Crystal; Space group; measured; Functional; Optical birefringence; Refractive index
Al(CN2)F; Pmmm; -; HSE06, of the electrons alone, at long wavelengths; 0.506; 1.695
KF3; #166; -; HSE06, of the electrons alone, at long wavelengths; 0.614; 1.543
WOI3; #71; -; r2SCAN, of the electrons alone, at long wavelengths; 1.003; 3.184
ScRbSe2; #166; -; r2SCAN, of the electrons alone; 0.387; 2.404
AlOCl; #59; -; r2SCAN, of the electrons alone; 0.123; 1.706
BiPoI; #156; -; r2SCAN, of the electrons alone, at long wavelengths; 0.724; 3.550
B2SO6; #5; -; r2SCAN, of the electrons alone, at long wavelengths; 0.029; 1.697
BeSO4; #218; -; r2SCAN, of the electrons alone, at long wavelengths; 0.000; 1.435
HfNI; #11; -; r2SCAN, of the electrons alone; 0.613; 2.289
cubic SnCsCl3; -; -; r2SCAN, of the electrons alone; 0.000; 2.278
SnZnSe2; #160; -; r2SCAN, of the electrons alone, at long wavelengths; 0.173; 3.001
cubic BaF2; #225; refractive index 1.42 (at 10000 nm); r2SCAN, of the electrons alone, at long wavelengths; 0.000; 1.511
Mg2LiSbTe; #156; -; r2SCAN, of the electrons alone, at long wavelengths; 0.014; 2.868
VSbO4; #15; -; r2SCAN, of the electrons alone, at long wavelengths; 0.472; 2.448
2H-WSe2; P63/mmc; size of the birefringence 1.34 (layered, uniaxial, at 1550 nm, optically negative, spectroscopic ellipsometry), refractive index 4.5; r2SCAN, of the electrons alone; 1.287; 3.425
Cs2GeO3; #63; -; r2SCAN, of the electrons alone, at long wavelengths; 0.041; 1.713